Calculated properties

compound, symmetry, system, theory, volume [Å³/atom], experiment
diiron trioxide, R3̄c, -, rigid-ion Morse (force field), 10, volume = 10.06 Å³/atom (diffraction)
Fe4N, Pm-3m, -, MACE-MPA-0 (machine-learned potential), 11, Fe4N (P-43m): volume = 10.89 Å³/atom (diffraction)
ordered Ta₀.₅Nb₀.₅Mo₂P₃, Cm, -1.5% isotropic strain within the (100) plane, PET-OMAD-S (machine-learned potential), 14, -
Ga₆P₅As, Pmm2, -, GFN1-xTB (tight binding), 23, -
InGa2AlO6, Cm, +1.6% biaxial strain in the (001) plane, PBE, 12, -
NbW₄GeSi₉, I4mm, -, MACE-MPA-0 (machine-learned potential), 14, -
CaMgH₄, P2₁/m, -2.25% isotropic strain within the (010) plane, PBE, 10, -
MnNbPSb, P3m1, 2 GPa, MACE-MPA-0 (machine-learned potential), 17, -
strontium zirconium trioxide, Cmcm, -, rigid-ion Morse (force field), 14, SrZrO3 (Pnma): volume = 13.79 Å³/atom (diffraction)
ordered PbSe₀.₅Te₀.₅, R3̄m, -, PBE, 33, -
EuSrSeTe, R3m, -, MACE-MPA-0 (machine-learned potential), 33, -
PbCdTe₂, R3̄m, -1.2% [0001] uniaxial strain, r2SCAN, 31, -
NbZrO₄, Pc, -, MACE-MPA-0 (machine-learned potential), 12, -
Ga₃PAs₂, I4̄m2, -, LAK, 23, -
InGaPSb, P3m1, -, PET-OMAD-S (machine-learned potential), 27, -
ScTlSe₂, R3̄m, -3.6% [0001] uniaxial strain, PBE, 26, -
Ba₃HfZr₂O₉, Cmmm, -, SevenNet-0 (machine-learned potential), 15, -
ordered NiGe₀.₂₅Si₀.₇₅, R3, +0.5% isotropic strain within the (0001) plane, PET-OMat-S (machine-learned potential), 12, -
Hf₃TaNb₂C₆, P3̄m1, -1.2% isotropic strain within the (112̄0) plane, PET-MAD-S 1.6 (machine-learned potential), 12, -
Cs2AuInBr6, Fm-3m, at 1 GPa, rev-vdW-DF2, 33, -
Ni₇Si₄, P6̄m2, -, LDA, 11, -
NaPt₃C, P6/mmm, -, PBE, 15, -
ordered InSe₀.₇₅S₀.₂₅, P3m1, -, r²SCAN+D3(BJ), 29, -
Be2Ir4GaAl, R-3m, -, r2SCAN, 12, -
NaBaHfBiO₆, F4̄3m, -, PBEsol, 14, -
Fe₂Co₅Pt₃, P3m1, -, SevenNet-0 (machine-learned potential), 13, -
TiSi2O6, C2, -, LDA, 13, -
Nb₂SC, Imm2, -, SevenNet-0 (machine-learned potential), 14, -
PtAu₂CdZn₄, R3̄m, -, MACE-MPA-0 (machine-learned potential), 16, -
CoNi₃Si₄, Pm, -, r2SCAN, 12, -
TiHfCN, P4/mmm, -, WC, 11, -
Sr2CaTi3O9, Cmmm, -, LDA, 11, -